Compound & Symmetry & Case & Functional & Result & lab value \\
\hline
rhombohedral Zn11Ni6La2 & R-3m, no. 166 & - & DFT (r2SCAN) & density ρ 7.95 g/cm^3; atomisation energy per atom 2.96 eV per atom; density of states at the Fermi level 0.61 per eV per atom & - \\
rhombohedral ScFeF6 & R-3, no. 148 & transition: Néel & r2SCAN+U fit to orders, mean field & molecular-field Néel point (fit to ordered spin states) 7 K & - \\
tetragonal InKTe2 & I4/mcm, no. 140 & - & r2SCAN+rVV10 & average volume per atom 33.9 Å3/atom & volume 33.78 Å³/atom (296 K, diffraction) \\
PtAuIn4 & P4/mmm & - & DFT (r2SCAN) & average volume per atom 22.7 Å3/atom & - \\
tetragonal CrO & P42/mmc, no. 131 & transition: Néel & r2SCAN linear response, Monte Carlo & Néel temperature from linear-response theory 366 K & - \\
NaAcPd2 & Fm-3m & - & DFT (r2SCAN) & theoretical energy band gap 0.00 eV & - \\
tetragonal SrSiH8 & I-4m2, no. 119 & - & DFT-PBE & density ρ 2.11 g/cm^3; energy above the convex hull of competing phases 20 meV atom⁻¹; atomisation energy per atom 2.58 eV per atom & - \\
monoclinic Sr2PaCmO6 & P21/c, no. 14 & - & hybrid DFT (HSE06) & theoretical minimum vertical gap between the valence and conduction bands 4.67 eV & - \\
cubic Nd3Se4 & I-43d, no. 220 & - & r2SCAN+rVV10 & G 16 GPa; Young's modulus (Y) 45 GPa & - \\
monoclinic P4OS4 & P21, no. 4 & - & r2SCAN+D4 & magnetic moment 0.00 μB/atom & - \\
hexagonal TaCsS3 & P63/mmc, no. 194 & - & hybrid DFT (HSE06) & formation energy -1.24 eV per atom & - \\
orthorhombic NaNiPO4·H2O & Pmn21, no. 31 & - & r2SCAN+U+rVV10 & maximum local moment m_max 1.71 μB; μ0M 0.00 T; energy gain of the FM state over the most stable alternative spin configuration -2 meV per magnetic atom & - \\
monoclinic PdK2Br2Cl2 & C2, no. 5 & - & hybrid DFT (HSE06) & theoretical minimum vertical gap between the valence and conduction bands 3.03 eV & - \\
tetragonal UAs2 & P4/nmm, no. 129 & - & DFT (r2SCAN) & density ρ 9.78 g/cm^3; energy above the convex hull of competing phases -20 meV atom⁻¹; atomisation energy per atom 4.59 eV per atom; density of states at the Fermi level 0.73 per eV per atom & - \\
orthorhombic Na2GeN2 & Ibam, no. 72 & - & HSEsol & theoretical energy band gap 2.81 eV & - \\
hexagonal TiS & P63/mmc, no. 194 & - & the RPA on formation and cohesion (on PBE's orbitals) & ACFDT-RPA formation energy -1.55 eV per atom; cohesive energy E_coh from ACFDT-RPA 5.12 eV per atom & formation enthalpy -65 kcal/mol (298 K) \\
orthorhombic Cu5SbS4 & Cmc21, no. 36 & - & hybrid DFT (HSE06) & theoretical minimum vertical gap between the valence and conduction bands 1.16 eV & - \\
rhombohedral VMnO3 & R-3, no. 148 & - & r2SCAN+rVV10 & formation energy -2.44 eV per atom & - \\
tetragonal Mg7O8H2 & I4/mmm, no. 139 & - & DFT (r2SCAN) & average volume per atom 8.8 Å3/atom & - \\
cubic CrKRb2F6 & - & - & r2SCAN+U & density ρ 3.65 g/cm^3 & - \\
trigonal CdAg2Se2 & P-3m1, no. 164 & - & r2SCAN+rVV10 & incompressibility 72 GPa & - \\
monoclinic Gd2NaF7 & C2, no. 5 & - & DFT-PBE & density ρ 5.71 g/cm^3; energy above the convex hull of competing phases 43 meV atom⁻¹; atomisation energy per atom 5.41 eV per atom & - \\
tetragonal TiCsF4 & P4/nmm, no. 129 & - & DFT (r2SCAN) & maximum local moment m_max 0.68 μB; μ0M 0.00 T; energy gain of the FM state over the most stable alternative spin configuration -26 meV per magnetic atom & - \\
Ba2LuNbO6 & Fm-3m & - & an optimally tuned hybrid (PBE-based) & short-range HFX fraction αSR (tuned) 23.7 %; quadratic spread of the Wannier function used to tune the functional 1.48 Å² & - \\
orthorhombic CrWB2 & Amm2, no. 38 & - & DFT (r2SCAN) & theoretical energy band gap 0.00 eV & - \\
LiMnOF2 & Cc & - & DFT (r2SCAN) & theoretical minimum vertical gap between the valence and conduction bands 1.46 eV & - \\
rhombohedral AlRu2Re2V3 & R-3m, no. 166 & - & DFT (r2SCAN) & magnetic moment 0.00 μB/atom & - \\
Ba4CrF10 & P-1 & - & r2SCAN+U & average volume per atom 17.4 Å3/atom & - \\
C15 Cr2Nb & Fd-3m, no. 227 & - & DFT (r2SCAN) & formation energy 0.15 eV per atom & formation enthalpy -20.9 kJ/mol (cubic, 298 K) \\
cubic InAuMg & F-43m, no. 216 & pair: In Mg & a learned potential, in random cells that it relaxed and DFT didn't & E_ord (MLIP energies, cells relaxed with the MLIP and not DFT) 37 meV atom⁻¹ & - \\
orthorhombic GaAgLa & Imm2, no. 44 & - & DFT (r2SCAN) & average volume per atom 23.6 Å3/atom & - \\
FeB & Cmcm & - & DFT (LDA) & magnetic moment 0.00 μB/atom & FeB (FeB type, Pnma): saturation moment per atom 0.56 μB (bulk magnetic measurements) \\